Calculated properties

CrFeCoGe (I-4m2) by r²SCAN => E_f 0.05 eV atom⁻¹
HfSn2O6 (P-31m) by r²SCAN => E_f -2.42 eV atom⁻¹
VReBr6 (P-31m) by r2SCAN+U+rVV10 => E_f -0.73 eV atom⁻¹
1T'''-MoS2 (P31m) by r2SCAN+rVV10 => E_f -0.80 eV atom⁻¹ [lab value: MoS2 (molybdenite, P63/mmc): formation enthalpy -271.8 kJ/mol (298.15 K)]
BeCrO3 (Pnma) by r2SCAN+U => E_f -2.33 eV atom⁻¹
BaMgS2 (I-42d) by HSEsol => E_f -1.86 eV atom⁻¹
Sr2VSi2O8 (P4bm) by r2SCAN+U => E_f -3.15 eV atom⁻¹
NaCoS2 (P-3m1) by r²SCAN => E_f -0.84 eV atom⁻¹
LiNbO3-type FeInO3 (R3c) by HSE06 => E_f -1.65 eV atom⁻¹
SrLa2I6 (Fmmm), NM calculation by r2SCAN+rVV10 => E_f -1.67 eV atom⁻¹
KZr2Se6 (Immm) by r2SCAN+rVV10 => E_f -1.37 eV atom⁻¹
PaXeF9 (P-1) by r2SCAN+D4 => E_f -2.50 eV atom⁻¹
TlCu2O2 (Imma) by r²SCAN => E_f -0.67 eV atom⁻¹
CrF4 (Imm2) by r2SCAN+U => E_f -2.57 eV atom⁻¹ [lab value: CrF4 (phase not stated): formation enthalpy -286.5 kcal/mol (298 K)]
K2MoCl6 (I4/m) by r2SCAN+U+rVV10 => E_f -1.68 eV atom⁻¹ [lab value: K2MoCl6 (Fm-3m): formation enthalpy -1475 kJ/mol (single crystal, 298 K)]
MgMnIr2 (Fm-3m) by r²SCAN => E_f -0.39 eV atom⁻¹
LuAcO3 (Imma) by HSE06 => E_f -3.55 eV atom⁻¹
Ba2EuI4Cl2 (Cc) by PBE => E_f -1.98 eV atom⁻¹
BeBO2F (P2_1) by PBE => E_f -2.70 eV atom⁻¹
LiSrCa2 (F-43m) by PBE => E_f 0.08 eV atom⁻¹
CuI (P3m1) by r2SCAN+D3 => E_f -0.15 eV atom⁻¹ [lab value: CuI (F-43m): formation enthalpy -67.8 kJ/mol (298.15 K)]
IrSeBr (F-43m) by r2SCAN+D4 => E_f -0.34 eV atom⁻¹
SmRh2 (P6/mmm) by PBE => E_f -0.44 eV atom⁻¹ [lab value: SmRh2 (Fd-3m): formation enthalpy -197 kJ/mol (by direct synthesis calorimetry)]
Y12Ni4Cu3 (Immm) by r²SCAN => E_f -0.19 eV atom⁻¹
CaNiC2 (P4_1) by PBE => E_f -0.18 eV atom⁻¹
Ti2O3 (C2/c) by r2SCAN+U => E_f -3.13 eV atom⁻¹ [lab value: Ti2O3 (R-3c): formation enthalpy -1518 kJ/mol (298 K)]
BiClF8 (Cmcm) by r²SCAN => E_f -1.45 eV atom⁻¹
Cu2UO2(PO4)2 (C2/m) by r²SCAN => E_f -2.23 eV atom⁻¹
BiCdF6 (P42/m) by r²SCAN => E_f -2.29 eV atom⁻¹
Ta3CN (P6_3mc) by r2SCAN+rVV10 => E_f -0.89 eV atom⁻¹
CrAlGe (Fdd2) by PBE => E_f -0.10 eV atom⁻¹
cotunnite PbF2 by PBE => E_f -2.35 eV atom⁻¹ [lab value: formation enthalpy -2.34 eV/atom (orthorhombic)]